Calculated properties

Ce2TiTaN5 [Cmc21] | r²SCAN | atomic volume: 12.9 Å^3/atom
Y2MnRh4As3 [P-4m2] | r²SCAN | atomic volume: 17.4 Å^3/atom
GeIrSe4 [C2/m] | r²SCAN+rVV10 | atomic volume: 21.7 Å^3/atom
LaAlO3 [C2/c] | r²SCAN | atomic volume: 14.4 Å^3/atom; vs experiment: LaAlO3 (Pm-3m): volume = 11.08 Å³/atom (diffraction)